{"compound": "cubic ThCs₂Br₆", "space_group": "Fm3̄m, cubic", "system": "compare: mixture", "method": "PBE against the same mixture", "PBE energy relative to the mixture of competing phases [meV per atom]": -110}
{"compound": "cubic FeF₃", "space_group": "Im3̄, cubic", "lab value": "FeF3 (R-3c): volume 12.98 Å³/atom (diffraction)", "method": "PBE+U", "mean atomic volume [Å3/atom]": 14.4}
{"compound": "orthorhombic TaKS₃", "space_group": "Cmc2₁, orthorhombic", "method": "r²SCAN+rVV10", "theoretical minimum direct band gap [eV]": 1.17}
{"compound": "tetragonal Al₈Fe₄Mn", "space_group": "I4/mmm, tetragonal", "method": "r2SCAN", "density [g cm⁻³]": 4.54, "energy relative to competing phases [meV per atom]": 46, "cohesive energy [eV atom⁻¹]": 4.11, "electronic density of states at the Fermi level N(EF) [per eV per atom]": 0.41}